First-principles data

With PBEsol, we obtain for wurtzite AlN (P63mc) a volume of 10.5 Å³/atom. In the lab, it shows a volume of 10.43 Å³/atom (diffraction). With MS2, we obtain for the hafnium platinum silicide HfPtSi (F-43m) (under biaxial strain of +2% in the (110) plane) a volume of 18.8 Å³/atom. Measurements on unstrained HfPtSi (Pnma) find a volume of 15.91 Å³/atom (diffraction). Calculations on Zn6S3Se2Te (P3m1) with PBE yield a volume of 22.8 Å³/atom. Calculations on AlB3N3P (Pmm2) (at 3 GPa) with PBE+D3(BJ) yield a volume of 10.7 Å³/atom. Calculations on SnSiO4 (Cmmm) with RPBE yield a volume of 10.6 Å³/atom. With PET-OMat-S (machine-learned potential), we obtain for the Dy-Pt-Bi compound DyPtBi (F-43m) (under biaxial strain of -2.25% in the (001) plane) a volume of 24.9 Å³/atom. With r2SCAN, we obtain for Pb2ZrTiO6 (P4mm) (at 2.5 GPa) a volume of 13.4 Å³/atom. Calculations on HfGeSi2O8 (P2/m) with PBEsol yield a volume of 9.4 Å³/atom. With LDA, we obtain for the yttrium scandium indium nitride Y6ScInN8 (C2/m) a volume of 13.4 Å³/atom. With PBEsol, we obtain for the molybdenum iron nickel phosphide MoFeNi2P2 (Amm2) a volume of 11.4 Å³/atom. With AM05, we obtain for Cd2PCl (R-3m) a volume of 21.9 Å³/atom. With Stillinger-Weber (force field), we obtain for Hg2Zn2S3Se (P3m1) a volume of 23.1 Å³/atom. Calculations on beta-K2Hg3Ge2S8 with PET-MAD-S 1.6 (machine-learned potential) yield a volume of 26.5 Å³/atom. As measured, K2Hg3Ge2S8 (C2) has a volume of 25.76 Å³/atom (293 K, diffraction). Calculations on the lithium aluminum tin phosphide LiAlSn2P4 (I-4) (at 1.5 GPa) with PET-OMat-S (machine-learned potential) yield a volume of 22.8 Å³/atom. Calculations on WZ indium arsenide (under biaxial strain of -0.5% in the (0001) plane) with GFN1-xTB (tight binding) yield a volume of 27.9 Å³/atom. When unstrained InAs (F-43m) is measured, the volume is 27.79 Å³/atom (diffraction). Calculations on the niobium zirconium oxide NbZr2O6 (P-3m1) with MACE-MPA-0 (machine-learned potential) yield a volume of 11.1 Å³/atom. Calculations on the Ti-Co-Ga compound TiCoGa5 (P4/mmm) (+1% axial strain in the [001] direction) with PET-OMAD-S (machine-learned potential) yield a volume of 14.8 Å³/atom. Calculations on ordered Si0.5Ge0.5 (Pmma) with PBE yield a volume of 21.9 Å³/atom. Calculations on ordered GaP0.5As0.5 (Pmn21) with PBEsol yield a volume of 21.3 Å³/atom. With PBE+U, we obtain for the strontium hafnium manganese oxide Sr2HfMnO6 (Fm-3m) a volume of 12.6 Å³/atom. With rigid-ion Morse (force field), we obtain for the barium zirconium titanium oxide Ba2ZrTiO6 (P4/mmm) (-2% axial strain in the [110] direction) a volume of 13.7 Å³/atom. Calculations on the indium gallium aluminum nitride In4GaAlN6 (P3m1) (-1% axial strain in the [11-20] direction) with PET-OMat-S (machine-learned potential) yield a volume of 14.4 Å³/atom. With EAM (force field), we obtain for the Fe-Co compound FeCo3 (Pmm2) a volume of 11.2 Å³/atom. With MACE-MPA-0 (machine-learned potential), we obtain for SrCdF4 (R-3m) a volume of 15.3 Å³/atom.